DFT (r2SCAN) predicts that LiVF3 (R3c, #161) (remark: without scattering by spins) has a κ_L along a at 300 K (BTE, r2SCAN) of 3.34 W/m·K, a κ_lat,b (300 K, BTE, r2SCAN) of 3.34 W/m·K, a phonon thermal conductivity along the c axis at 300 K from r2SCAN Boltzmann transport calculations of 3.63 W/m·K, an isotope-pure κ_ph at T = 300 K, averaged over directions (BTE, r2SCAN) of 3.45 W/m·K and a largest eigenvalue of κ_lat (r2SCAN, phonon BTE, T = 300 K) of 3.63 W/m·K.

DFT (r2SCAN) predicts that Mg3TeSe2 (Cc, #9) has a κ_L along a at 300 K (BTE, r2SCAN) of 10.97 W/m·K, a κ_lat,b (300 K, BTE, r2SCAN) of 9.49 W/m·K, a phonon thermal conductivity along the c axis at 300 K from r2SCAN Boltzmann transport calculations of 11.24 W/m·K, a mean free path above which phonons carry half of the heat at 300 K (Boltzmann transport, r²SCAN) of 125.7 nm, an isotope-pure κ_ph at T = 300 K, averaged over directions (BTE, r2SCAN) of 11.07 W/m·K and a 4-phonon to total scattering rate ratio for heat-carrying modes (phonon BTE, r2SCAN, 300 K) of 12.9 %.

r2SCAN+rVV10 predicts that CuIn3P2Te2 (P-4m2, #115) has a κ_L along a at 300 K (BTE, r2SCAN) of 12.46 W/m·K, a κ_lat,b (300 K, BTE, r2SCAN) of 12.46 W/m·K, a phonon thermal conductivity along the c axis at 300 K from r2SCAN Boltzmann transport calculations of 7.88 W/m·K, a mean free path above which phonons carry half of the heat at 300 K (Boltzmann transport, r²SCAN) of 102.4 nm, an isotope-pure κ_ph at T = 300 K, averaged over directions (BTE, r2SCAN) of 11.08 W/m·K and a 4-phonon to total scattering rate ratio for heat-carrying modes (phonon BTE, r2SCAN, 300 K) of 19.0 %.

r2SCAN+rVV10 gives CsNaTe (P4/nmm, #129) a κ_L along a at 300 K (BTE, r2SCAN) of 1.50 W/m·K, a κ_lat,b (300 K, BTE, r2SCAN) of 1.50 W/m·K, a phonon thermal conductivity along the c axis at 300 K from r2SCAN Boltzmann transport calculations of 0.85 W/m·K, a mean free path above which phonons carry half of the heat at 300 K (Boltzmann transport, r²SCAN) of 17.6 nm, an isotope-pure κ_ph at T = 300 K, averaged over directions (BTE, r2SCAN) of 1.29 W/m·K and a 4-phonon to total scattering rate ratio for heat-carrying modes (phonon BTE, r2SCAN, 300 K) of 16.0 %.

DFT (r2SCAN) predicts that Mg3Ga2Se6 (R3) has a κ_L along a at 300 K (BTE, r2SCAN) of 4.38 W/m·K, a κ_lat,b (300 K, BTE, r2SCAN) of 4.38 W/m·K, a phonon thermal conductivity along the c axis at 300 K from r2SCAN Boltzmann transport calculations of 4.64 W/m·K, a mean free path above which phonons carry half of the heat at 300 K (Boltzmann transport, r²SCAN) of 88.4 nm, an isotope-pure κ_ph at T = 300 K, averaged over directions (BTE, r2SCAN) of 4.54 W/m·K and a 4-phonon to total scattering rate ratio for heat-carrying modes (phonon BTE, r2SCAN, 300 K) of 8.3 %.

DFT (r2SCAN) gives BaHfSi3O9 (P-6c2, #188) a κ_L along a at 300 K (BTE, r2SCAN) of 2.36 W/m·K, a κ_lat,b (300 K, BTE, r2SCAN) of 2.36 W/m·K, a phonon thermal conductivity along the c axis at 300 K from r2SCAN Boltzmann transport calculations of 3.71 W/m·K, a mean free path above which phonons carry half of the heat at 300 K (Boltzmann transport, r²SCAN) of 41.6 nm, an isotope-pure κ_ph at T = 300 K, averaged over directions (BTE, r2SCAN) of 2.85 W/m·K and a 4-phonon to total scattering rate ratio for heat-carrying modes (phonon BTE, r2SCAN, 300 K) of 6.3 %.

DFT (r2SCAN) predicts that sulvanite-type Cu3VTe4 has a κ_L along a at 300 K (BTE, r2SCAN) of 6.33 W/m·K, a κ_lat,b (300 K, BTE, r2SCAN) of 6.33 W/m·K, a phonon thermal conductivity along the c axis at 300 K from r2SCAN Boltzmann transport calculations of 6.33 W/m·K, a mean free path above which phonons carry half of the heat at 300 K (Boltzmann transport, r²SCAN) of 99.6 nm, an isotope-pure κ_ph at T = 300 K, averaged over directions (BTE, r2SCAN) of 6.47 W/m·K and a 4-phonon to total scattering rate ratio for heat-carrying modes (phonon BTE, r2SCAN, 300 K) of 12.0 %.

r2SCAN+rVV10 gives Ca4Bi2O9 (P-3c1) a κ_L along a at 300 K (BTE, r2SCAN) of 6.45 W/m·K, a κ_lat,b (300 K, BTE, r2SCAN) of 6.45 W/m·K, a phonon thermal conductivity along the c axis at 300 K from r2SCAN Boltzmann transport calculations of 5.63 W/m·K, a mean free path above which phonons carry half of the heat at 300 K (Boltzmann transport, r²SCAN) of 68.4 nm, an isotope-pure κ_ph at T = 300 K, averaged over directions (BTE, r2SCAN) of 6.22 W/m·K and a 4-phonon to total scattering rate ratio for heat-carrying modes (phonon BTE, r2SCAN, 300 K) of 3.2 %.

r2SCAN+rVV10 gives Ag2ZnSiTe4 (I-4, #82) a κ_L along a at 300 K (BTE, r2SCAN) of 1.15 W/m·K, a κ_lat,b (300 K, BTE, r2SCAN) of 1.15 W/m·K, a phonon thermal conductivity along the c axis at 300 K from r2SCAN Boltzmann transport calculations of 1.00 W/m·K, a mean free path above which phonons carry half of the heat at 300 K (Boltzmann transport, r²SCAN) of 38.8 nm, an isotope-pure κ_ph at T = 300 K, averaged over directions (BTE, r2SCAN) of 1.11 W/m·K and a 4ph share of heat-carrying phonon scattering at T = 300 K in vdW-corrected r2SCAN of 26.7 %.

r2SCAN+rVV10 gives cubic CdSe (F-43m, #216) a κ_L along a at 300 K (BTE, r2SCAN) of 6.96 W/m·K, a κ_lat,b (300 K, BTE, r2SCAN) of 6.96 W/m·K, a phonon thermal conductivity along the c axis at 300 K from r2SCAN Boltzmann transport calculations of 6.96 W/m·K, a mean free path above which phonons carry half of the heat at 300 K (Boltzmann transport, r²SCAN) of 140.1 nm, an isotope-pure κ_ph at T = 300 K, averaged over directions (BTE, r2SCAN) of 7.20 W/m·K and a 4-phonon to total scattering rate ratio for heat-carrying modes (phonon BTE, r2SCAN, 300 K) of 42.8 %. Experimentally, CdSe (hexagonal, P63mc) has a thermal conductivity of 6.9 W/(m K) (single crystal, along c, undoped). Experimentally, CdSe (hexagonal, point group 6mm, P63mc) has a thermal conductivity of 6.2 W/(m K) (single crystal, in the basal plane, 293 K).

r2SCAN+rVV10 gives β-GaS (P6_3/mmc, #194) a κ_L along a at 300 K (BTE, r2SCAN) of 40.89 W/m·K, a κ_lat,b (300 K, BTE, r2SCAN) of 40.89 W/m·K, a phonon thermal conductivity along the c axis at 300 K from r2SCAN Boltzmann transport calculations of 3.04 W/m·K, a mean free path above which phonons carry half of the heat at 300 K (Boltzmann transport, r²SCAN) of 143.1 nm, an isotope-pure κ_ph at T = 300 K, averaged over directions (BTE, r2SCAN) of 30.32 W/m·K and a 4-phonon to total scattering rate ratio for heat-carrying modes (phonon BTE, r2SCAN, 300 K) of 10.7 %. Experiment gives GaS (P63/mmc) a thermal conductivity of 10 W/(m K) (single crystal, in the basal plane, 295 K, steady-state heat flow).

DFT (r2SCAN) gives CdAl4As4Se (R3m, #160) a κ_L along a at 300 K (BTE, r2SCAN) of 21.05 W/m·K, a κ_lat,b (300 K, BTE, r2SCAN) of 21.05 W/m·K, a phonon thermal conductivity along the c axis at 300 K from r2SCAN Boltzmann transport calculations of 5.43 W/m·K, a mean free path above which phonons carry half of the heat at 300 K (Boltzmann transport, r²SCAN) of 80.2 nm, an isotope-pure κ_ph at T = 300 K, averaged over directions (BTE, r2SCAN) of 15.98 W/m·K and a 4-phonon to total scattering rate ratio for heat-carrying modes (phonon BTE, r2SCAN, 300 K) of 16.4 %.

DFT (r2SCAN) predicts that orthorhombic BaNb2O6 (C222_1, #20) has a κ_L along a at 300 K (BTE, r2SCAN) of 2.25 W/m·K, a κ_lat,b (300 K, BTE, r2SCAN) of 1.82 W/m·K, a phonon thermal conductivity along the c axis at 300 K from r2SCAN Boltzmann transport calculations of 1.77 W/m·K, a mean free path above which phonons carry half of the heat at 300 K (Boltzmann transport, r²SCAN) of 13.0 nm, an isotope-pure κ_ph at T = 300 K, averaged over directions (BTE, r2SCAN) of 1.95 W/m·K and a 4-phonon to total scattering rate ratio for heat-carrying modes (phonon BTE, r2SCAN, 300 K) of 11.2 %.

DFT (r2SCAN) gives AgIn5Se8 (P-42m, #111) a κ_L along a at 300 K (BTE, r2SCAN) of 2.55 W/m·K, a κ_lat,b (300 K, BTE, r2SCAN) of 2.55 W/m·K, a phonon thermal conductivity along the c axis at 300 K from r2SCAN Boltzmann transport calculations of 1.03 W/m·K, a mean free path above which phonons carry half of the heat at 300 K (Boltzmann transport, r²SCAN) of 33.7 nm, an isotope-pure κ_ph at T = 300 K, averaged over directions (BTE, r2SCAN) of 2.06 W/m·K and a 4-phonon to total scattering rate ratio for heat-carrying modes (phonon BTE, r2SCAN, 300 K) of 20.6 %.

DFT (r2SCAN) predicts that ordered Sr0.25Ca0.75O (Pm-3m, #221) has a κ_L along a at 300 K (BTE, r2SCAN) of 10.97 W/m·K, a κ_lat,b (300 K, BTE, r2SCAN) of 10.97 W/m·K, a phonon thermal conductivity along the c axis at 300 K from r2SCAN Boltzmann transport calculations of 10.97 W/m·K, a mean free path above which phonons carry half of the heat at 300 K (Boltzmann transport, r²SCAN) of 71.3 nm, an isotope-pure κ_ph at T = 300 K, averaged over directions (BTE, r2SCAN) of 11.05 W/m·K and a 4-phonon to total scattering rate ratio for heat-carrying modes (phonon BTE, r2SCAN, 300 K) of 9.0 %.

DFT (r2SCAN) gives Ba3Sb2P (P-62m, #189) a κ_L along a at 300 K (BTE, r2SCAN) of 1.62 W/m·K, a κ_lat,b (300 K, BTE, r2SCAN) of 1.62 W/m·K, a phonon thermal conductivity along the c axis at 300 K from r2SCAN Boltzmann transport calculations of 2.01 W/m·K, a mean free path above which phonons carry half of the heat at 300 K (Boltzmann transport, r²SCAN) of 27.9 nm, an isotope-pure κ_ph at T = 300 K, averaged over directions (BTE, r2SCAN) of 1.76 W/m·K and a 4-phonon to total scattering rate ratio for heat-carrying modes (phonon BTE, r2SCAN, 300 K) of 5.8 %.

r2SCAN+rVV10 gives CuAlTe2 (I-42d) a κ_L along a at 300 K (BTE, r2SCAN) of 11.06 W/m·K, a κ_lat,b (300 K, BTE, r2SCAN) of 11.06 W/m·K, a phonon thermal conductivity along the c axis at 300 K from r2SCAN Boltzmann transport calculations of 10.71 W/m·K, a mean free path above which phonons carry half of the heat at 300 K (Boltzmann transport, r²SCAN) of 198.5 nm, an isotope-pure κ_ph at T = 300 K, averaged over directions (BTE, r2SCAN) of 11.20 W/m·K and a 4-phonon to total scattering rate ratio for heat-carrying modes (phonon BTE, r2SCAN, 300 K) of 17.0 %. In experiments on it, the thermal conductivity is 0.0325 W/(cm K) (chalcopyrite).

DFT (r2SCAN) predicts that AlN (Fm-3m) has a κ_L along a at 300 K (BTE, r2SCAN) of 75.33 W/m·K, a κ_lat,b (300 K, BTE, r2SCAN) of 75.33 W/m·K, a phonon thermal conductivity along the c axis at 300 K from r2SCAN Boltzmann transport calculations of 75.33 W/m·K, a mean free path above which phonons carry half of the heat at 300 K (Boltzmann transport, r²SCAN) of 66.2 nm, an isotope-pure κ_ph at T = 300 K, averaged over directions (BTE, r2SCAN) of 75.37 W/m·K and a 4-phonon to total scattering rate ratio for heat-carrying modes (phonon BTE, r2SCAN, 300 K) of 5.6 %. In experiments on AlN (P63mc), the thermal conductivity is 285 W/(m K) (300 K). In experiments on AlN (wurtzite, P63mc), the thermal conductivity is 2.5 W/(cm K) (single crystal, 300 K).

DFT (r2SCAN) gives orthorhombic PrScO3 a κ_L along a at 300 K (BTE, r2SCAN) of 5.04 W/m·K, a κ_lat,b (300 K, BTE, r2SCAN) of 5.52 W/m·K, a phonon thermal conductivity along the c axis at 300 K from r2SCAN Boltzmann transport calculations of 5.90 W/m·K, a mean free path above which phonons carry half of the heat at 300 K (Boltzmann transport, r²SCAN) of 71.2 nm, an isotope-pure κ_ph at T = 300 K, averaged over directions (BTE, r2SCAN) of 5.49 W/m·K and a 4-phonon to total scattering rate ratio for heat-carrying modes (phonon BTE, r2SCAN, 300 K) of 8.8 %.

DFT (r2SCAN) gives GdAgTe2 (P-42_1m, #113) (remark: without scattering by spins) a κ_L along a at 300 K (BTE, r2SCAN) of 0.97 W/m·K, a κ_lat,b (300 K, BTE, r2SCAN) of 0.97 W/m·K, a phonon thermal conductivity along the c axis at 300 K from r2SCAN Boltzmann transport calculations of 1.00 W/m·K, an isotope-pure κ_ph at T = 300 K, averaged over directions (BTE, r2SCAN) of 0.98 W/m·K and a largest eigenvalue of κ_lat (r2SCAN, phonon BTE, T = 300 K) of 1.00 W/m·K.

DFT (r2SCAN) gives ordered MgSe0.8S0.2 (Immm, #71) a κ_L along a at 300 K (BTE, r2SCAN) of 6.43 W/m·K, a κ_lat,b (300 K, BTE, r2SCAN) of 5.62 W/m·K, a phonon thermal conductivity along the c axis at 300 K from r2SCAN Boltzmann transport calculations of 5.16 W/m·K, a mean free path above which phonons carry half of the heat at 300 K (Boltzmann transport, r²SCAN) of 137.6 nm, an isotope-pure κ_ph at T = 300 K, averaged over directions (BTE, r2SCAN) of 5.82 W/m·K and a 4-phonon to total scattering rate ratio for heat-carrying modes (phonon BTE, r2SCAN, 300 K) of 10.9 %.

DFT (r2SCAN) predicts that Th3WN6 (Cmc2_1, #36) has a κ_L along a at 300 K (BTE, r2SCAN) of 5.04 W/m·K, a κ_lat,b (300 K, BTE, r2SCAN) of 3.84 W/m·K, a phonon thermal conductivity along the c axis at 300 K from r2SCAN Boltzmann transport calculations of 6.56 W/m·K, a mean free path above which phonons carry half of the heat at 300 K (Boltzmann transport, r²SCAN) of 77.3 nm, an isotope-pure κ_ph at T = 300 K, averaged over directions (BTE, r2SCAN) of 5.15 W/m·K and a 4-phonon to total scattering rate ratio for heat-carrying modes (phonon BTE, r2SCAN, 300 K) of 5.0 %.

DFT (r2SCAN) predicts that La2Sn2O7 pyrochlore has a κ_L along a at 300 K (BTE, r2SCAN) of 7.33 W/m·K, a κ_lat,b (300 K, BTE, r2SCAN) of 7.33 W/m·K, a phonon thermal conductivity along the c axis at 300 K from r2SCAN Boltzmann transport calculations of 7.33 W/m·K, a mean free path above which phonons carry half of the heat at 300 K (Boltzmann transport, r²SCAN) of 129.5 nm, an isotope-pure κ_ph at T = 300 K, averaged over directions (BTE, r2SCAN) of 7.37 W/m·K and a 4-phonon to total scattering rate ratio for heat-carrying modes (phonon BTE, r2SCAN, 300 K) of 6.2 %.

DFT (r2SCAN) gives dolomite-type BaTi(BO3)2 a κ_L along a at 300 K (BTE, r2SCAN) of 3.39 W/m·K, a κ_lat,b (300 K, BTE, r2SCAN) of 3.39 W/m·K, a phonon thermal conductivity along the c axis at 300 K from r2SCAN Boltzmann transport calculations of 0.88 W/m·K, a mean free path above which phonons carry half of the heat at 300 K (Boltzmann transport, r²SCAN) of 2.0 nm, an isotope-pure κ_ph at T = 300 K, averaged over directions (BTE, r2SCAN) of 2.58 W/m·K and a 4-phonon to total scattering rate ratio for heat-carrying modes (phonon BTE, r2SCAN, 300 K) of 24.1 %.